DFT results

With PBEsol, we obtain for Ge substituting for As (site 2 of 2) in NbMoAs2 in P-3m1 (1 in every 16 substituted) a substitution energy of 0.38 eV. With PBEsol, we obtain for cubic zirconium oxysulfide (001) (t_film = 8.5 Å) an electron affinity of 2.90 eV. With PET-OMat-S (machine-learned potential), we obtain for Al substituting for Ga (site 1 of 5) in ordered GaP0.4As0.6 in Cm (1 in every 15 substituted) a substitution energy of -0.38 eV. Calculations on Sn2GeSiO8 in C2 with HSE06@PBE yield a theoretical widest gap near the Fermi level of 4.382 eV and a theoretical gap between filled and empty levels of 4.382 eV. Calculations on neutral antisite S on the Se sublattice (site 4 of 5) in Cd6SSe5 in P3m1 (supercell size: 36 atoms, reference: pure elements) with PBE yield a defect formation energy of -0.01 eV. With r2SCAN+D4, we obtain for the (0001) surface of Ag2In3 in P-3m1 (17.5 Å film) (remark: doubtful: it includes the strain energy of another functional's geometry) a surface energy of 0.55 J/m2. Calculations on matteuccite (NaH3SO5) with r²SCAN yield a volume of 10.6 Å³/atom. Experiment gives it a volume of 10.83 Å³/atom (diffraction). Calculations on a neutral vacant Cr site in HfNbCrN3 in P3m1 (simulation box of 24 atoms) with PBE yield a mean outward shift of the defect site's first shell of neighbours of 0.088 Å and a largest shift of a host atom of 0.143 Å. With r²SCAN, we obtain for ordered Mg0.25Cd0.75S (010) in P21/m (t_film = 3.8 Å) an ionization energy of 5.66 eV. Calculations on KLi4TaO5 in P-1 with LDA (remark: doubtful) yield a mean distance from Ta to its 5 nearest neighbours of 1.947 Å. Calculations on anti-CdI2-type silver subfluoride (11-20) (t_film = 4.6 Å) with PET-MAD-S 1.6 (machine-learned potential) yield a surface energy of 0.78 J/m2. With r²SCAN, we obtain for a neutral W vacancy in NbWAlC in P63mc (32-atom cell) a density of states within about 0.4 eV of the Fermi level of 0.348 states/eV per atom. With PET-OMat-S (machine-learned potential), we obtain for the (11-20) surface of L11 CoPt in R-3m (4.1 Å film) a surface energy of 2.09 J/m2. With HSE03, we obtain for BaPbHfZrO6 in Pmmm a theoretical band gap of 4.38 eV. With r²SCAN, we obtain for SnGeBi4Te8 in C2/m a mean electron mass of 0.15 m_e. Calculations on a neutral Zn vacancy (site 2 of 3) in CdZn3S4 in P3m1 (32-atom cell) with PBE yield a theoretical widest gap near the Fermi level of 1.665 eV and a theoretical gap between filled and empty levels of 0.000 eV. As measured, Cd0.25Zn0.75S (alloy, P63mc) has a band gap of 3.2 eV (film, optical absorption). Calculations on Al3NAs2 (100) in I-4m2 (t_film = 9.4 Å) with HSE06@PBE yield a theoretical smallest direct gap of 1.185 eV. With PBEsol, we obtain for Cu3Al (010) in P21/m (t_film = 4.0 Å) a work function of 4.51 eV. With vdW-DF, we obtain for a neutral Se vacancy (site 2 of 4) in InGa3Se4 in P3m1 (32-atom cell, from the pure elements) (remark: doubtful: it includes the strain energy of another functional's geometry) a defect formation energy of 2.41 eV. With PBEsol, we obtain for RuIrGeSi (110) in P4mm (t_film = 4.1 Å) a density of states within about 0.2 eV of the Fermi level of 0.911 states/eV per atom. With PBE+D3(BJ), we obtain for a (10-10) slab of zincite (zinc oxide) (t_film = 8.4 Å) an ionization energy of 5.85 eV. In the lab, the (10-10) surface of ZnO (P63mc) shows an ionisation energy of 8 eV ((10-10) face). With PBEsol, we obtain for Cu2InAlO4 in R-3m a volume of 11.7 Å³/atom. With PBEsol, we obtain for Ta4WC5 in Immm a lattice constant a of 3.127 Å, a lattice constant b of 4.417 Å, a lattice constant c of 15.65 Å, a density of 14.86 g/cm³, a mean distance to the nearest neighbour of 2.205 Å and a mean distance from Ta to its 6 nearest neighbours of 2.214 Å. With SevenNet-0 (machine-learned potential), we obtain for hcp copper (0001) (t_film = 4.1 Å) a surface energy of 1.30 J/m2. Measurements on Cu (Fm-3m) find a mean surface energy of 1.65 J/m². Calculations on VPtSi (110) in F-43m (t_film = 4.1 Å) with PET-OMat-S (machine-learned potential) yield a surface energy of 1.70 J/m2. Calculations on a neutral vacant Se site (site 3 of 4) in WSSe in Pm (supercell size: 24 atoms, reference: pure elements) with LDA (remark: doubtful: it includes the strain energy of another functional's geometry) yield a defect formation energy of 3.21 eV. Calculations on the (100) surface of Co2Al3 in C2/m (11.1 Å film) with r²SCAN yield a work function of 4.08 eV. Calculations on Al2NP in P3m1 with LDA yield a lattice constant a of 3.438 Å and a lattice constant c of 5.739 Å. Calculations on ordered MgI1.25Br0.75 in Cm with MACE-MPA-0+D3(BJ) (machine-learned potential) yield a volume of 31.8 Å³/atom. With PBEsol, we obtain for Si2CGe (11-20) in P63mc (t_film = 3.4 Å) a work function of 4.52 eV. Calculations on In5GaSb3As3 in Cm with PBEsol+D3(BJ) (remark: doubtful: it includes the strain energy of another functional's geometry) yield an energy of mixing from In5GaAs6 and In5GaSb6 in the Cm structure of 14.07 meV/atom. Calculations on TiGeSi (001) in C2/c (t_film = 8.7 Å) with PBE yield a mean distance to the nearest neighbour of 2.537 Å, a distance between the film's outermost nuclei of 6.953 Å and a shortest distance between two atoms of 2.445 Å.